Calculated properties

beta-quartz SiO2, biaxial ε∥ = -3.6%, (11-20) plane | DFT (PBEsol) | mean electron effective mass 0.53 electron masses [lab value: SiO2 (amorphous): electron mass 0.5 m_e (film, tunnelling effective mass, thermally grown thin oxide, Fowler-Nordheim tunnelling)]
stannite Cu2ZnSnSe4, biaxial ε∥ = +1.5%, (100) plane | DFT (PBE) | lattice constant c 11.70 Å | density 5.380 g/cm³ | mean distance to the nearest neighbour 2.474 Å | shortest distance from Zn to its first shell of neighbours 2.516 Å | longest distance from Zn to its first shell of neighbours 2.516 Å | strain normal to the (100) plane -1.848 % [lab value: unstrained Cu2ZnSnSe4 (I-42m): a = 5.688, c = 11.401 Å (powder XRD); unstrained Cu2ZnSnSe4 (stannite, I-42m): density 5.675 g/cm³ (300 K, X-ray)]
half-Heusler ZrCoAs | SevenNet-0 (machine-learned potential) | longitudinal speed of sound in a polycrystal 5.121 km/s | transverse speed of sound in a polycrystal 2.253 km/s | elastic Debye temperature 295.3 K
Al3Co (Pm-3m) | DFT (PBEsol) | volume 13.3 Å³ per atom
Y2Sc2GaN5 (R3m), -1% biaxial strain in the (0001) plane | DFT (PBEsol) | lattice constant a 3.230 Å | lattice constant c 39.42 Å | density 5.700 g/cm³ | mean distance to the nearest neighbour 2.255 Å | shortest distance from N to its first shell of neighbours 2.187 Å | longest distance from N to its first shell of neighbours 2.366 Å
BaMoO2S (#123), at the lattice parameters of SrMoO2S | WC | density of states within about 0.2 eV of the Fermi level 0.480 states/eV per atom
Ag2CdSn (#156), biaxial ε∥ = -1.5%, (10-10) plane | DFT (PBE) | density of states within about 0.2 eV of the Fermi level 0.314 states/eV per atom | mean Fermi velocity 9.278 10⁵ m/s | mean in-plane stress, positive in tension -0.603 GPa
Hf2TiMoC4 (C2/m), -0.5% uniaxial strain along [010] | DFT (r2SCAN) | longest distance from Ti to its first shell of neighbours 2.209 Å | mean transverse strain 0.104 %
Fe2Co2Pd3Ni (#10), biaxial ε∥ = -0.8%, (001) plane | PW91 | density of states within about 0.2 eV of the Fermi level 0.878 states/eV per atom | spin polarisation near the Fermi level -69.76 % | largest spin moment on one atom 3.048 μB | energy relative to the unstrained cell 1.722 meV/atom | mean in-plane stress, positive in tension -2.933 GPa
TaVO4 (#65), alternating spin-up and spin-down (001) planes | DFT (PBE) | volume 11.3 Å³ per atom
La2CoSnO6 (P4/mmm) | vdW-DF-C09 (remark: doubtful) | net magnetic moment 0.05 μB per atom
BaSrIn2O5 (#9) | DFT (PBE) (remark: doubtful) | hole mass (harmonic mean over directions) 0.773 m_e
La2Se2HI (Pmm2), +2% biaxial strain in the (100) plane | DFT-LDA | calculated smallest direct gap 0.460 eV
ordered Sn1.5Ge1.5N4 (#174) | PET-OMAD-S+D3(BJ) (machine-learned potential) | bulk modulus 99 GPa
Ag5InSnSb (#25), biaxial ε∥ = +3%, (001) plane | PW91 | density of states within about 0.2 eV of the Fermi level 0.318 states/eV per atom | energy relative to the unstrained cell 5.740 meV/atom | mean in-plane stress, positive in tension 1.556 GPa
ordered Sn0.5Ge0.5Se0.5Te0.5 (#25) | DFT-LDA | bulk modulus 45 GPa